Simulation summary

Calculations on Al2HfN2 (aluminum hafnium nitride) in R-3m, no. 166 with HSE06+D3(BJ) yield a volume of 11.0 Å³/atom.
With PET-MAD-S 1.6 (machine-learned potential), we obtain for GeMg2N4Sn in I-4, no. 82 a volume of 12.9 Å³/atom.
With PET-OMat-S (machine-learned potential), we obtain for the Ti-Nb-Zn compound Ti3NbZn2 in P4/mmm, no. 123 a volume of 16.4 Å³/atom.
Calculations on Ti2TaC3 in P-3m1 with DFT-r2SCAN yield a volume of 10.5 Å³/atom.
With DFT-HSE06, we obtain for the Ca-Rh-Ni compound Ca2Rh3Ni in R-3m, no. 166 a volume of 16.9 Å³/atom.
With r2SCAN+D3(BJ)-ATM, we obtain for CsTlO2 (cesium thallium oxide) in R-3m, no. 166 (biaxially strained by -1.5% in the (0001) plane) a volume of 17.8 Å³/atom.
With r2SCAN+rVV10+SOC, we obtain for CaKO4RbSn in P2/m, no. 10 a volume of 15.1 Å³/atom.
With DFT-r2SCAN, we obtain for PbSi3 (lead silicide) in P3m1, no. 156 a volume of 24.4 Å³/atom.
With DFT-HSE06, we obtain for WAs2 (tungsten arsenide) in P-6m2, no. 187 a volume of 18.8 Å³/atom.
Calculations on CsCl-type HK in Pm-3m, no. 221 (biaxially strained by -1.2% in the (001) plane) with PET-OMat-S+D3(BJ) (machine-learned potential) yield a volume of 18.0 Å³/atom. As measured, unstrained HK (Fm-3m) has a volume of 23.15 Å³/atom (diffraction).
Calculations on Hg6MgSe5Te2 in R3m, no. 160 with N12 yield a volume of 30.8 Å³/atom.
Calculations on Cs3AuBr2 (cesium gold bromide) in I4/mmm, no. 139 with mBEEF yield a volume of 50.9 Å³/atom.